We ran PBEsol on Cs2ZnGe3Se8 in P2_12_12_1 and found that its mean atomic volume is 30 Å^3/atom. Experiment gives it a volume of 30.14 Å³/atom (293 K, diffraction).

When Zr5Sn3 in P6_3/mcm is calculated with PBE, the mean atomic volume is 23 Å^3/atom.

We ran HSE06 on GaNb4S8 in F-43m and found that its mean atomic volume is 19 Å^3/atom. Measurements on GaNb4S8 (F-43m) find a volume of 19.14 Å³/atom (293 K, diffraction).

When perovskite KNiF3 in Pm-3m is calculated with LDA, the mean atomic volume is 12 Å^3/atom.

We ran AM05 on gillespite (BaFeSi4O10) and found that its mean atomic volume is 14 Å^3/atom. Experiment gives it a volume of 14.19 Å³/atom (diffraction).

We ran HSE06 on barringerite (diiron phosphide) and found that its mean atomic volume is 13 Å^3/atom. When it is measured, the volume is 10.77 Å³/atom (diffraction).

We ran LAK on Na2Te (disodium telluride) in Fm-3m and found that its mean atomic volume is 32 Å^3/atom. In experiments on it, the volume is 32.42 Å³/atom (diffraction).

We ran AM05 on Pb2NbO2(SeO3)2Cl in P2_1 and found that its mean atomic volume is 17 Å^3/atom. Measurements on it find a volume of 16.40 Å³/atom (293 K, diffraction).

We ran PBE on LaCoGe3 in I4mm and found that its mean atomic volume is 19 Å^3/atom. Experiment gives it a volume of 18.67 Å³/atom (diffraction).

When NbAu2 in P6/mmm is calculated with HSE06+D3, the mean atomic volume is 16 Å^3/atom. Experimentally, it has a volume of 16.89 Å³/atom (diffraction).

We ran r2SCAN+D3 on Ag4V2O7 (silver pyrovanadate) in Pbca and found that its mean atomic volume is 13 Å^3/atom.

When L12 YPt3 in Pm-3m is calculated with r2SCAN+D4, the mean atomic volume is 17 Å^3/atom. In experiments on YPt3 (Pm-3m), the volume is 16.93 Å³/atom (diffraction).